Computed values

tetragonal Hf4CrN5 (I4/m) (-2% (001) biaxial strain) was studied in DFT-PBEsol, where its average volume per atom equals 10.5 Å³ per atom.
Within DFT-r2SCAN, monoclinic Hf2Zr3VN6 (C2) (+1.5% uniaxial deformation along [010]) is found to have an average volume per atom of 11.5 Å³ per atom.
tetragonal ordered W0.875Mo0.125 (P-4m2) (-3% uniaxial deformation along [110]) was studied in DFT-r2SCAN, where its average volume per atom equals 16.0 Å³ per atom.
rhombohedral BePb3S3Se (R3m) was studied in PET-OMAD-S (machine-learned potential), where its average volume per atom equals 27.4 Å³ per atom.
Within DFT-PBEsol, orthorhombic TaWO4 (Cmmm) is found to have an average volume per atom of 11.4 Å³ per atom.
tetragonal SiO2 (I4/mmm) was studied in DFT-PBEsol, where its average volume per atom equals 17.9 Å³ per atom. As measured, SiO2 (P3221) has a volume of 12.54 Å³/atom (diffraction).
Within DFT-PBEsol, tetragonal ordered Hf0.25Zr0.75O2 (I-42m) (+0.5% uniaxial deformation along [110]) is found to have an average volume per atom of 11.0 Å³ per atom.
Within DFT-PBEsol, Na3ScF6 (P21/c) (+2% biaxial strain in the (001) plane) is found to have an average volume per atom of 13.4 Å³ per atom. When unstrained Na3ScF6 (P21/c) is measured, the volume is 13.20 Å³/atom (diffraction).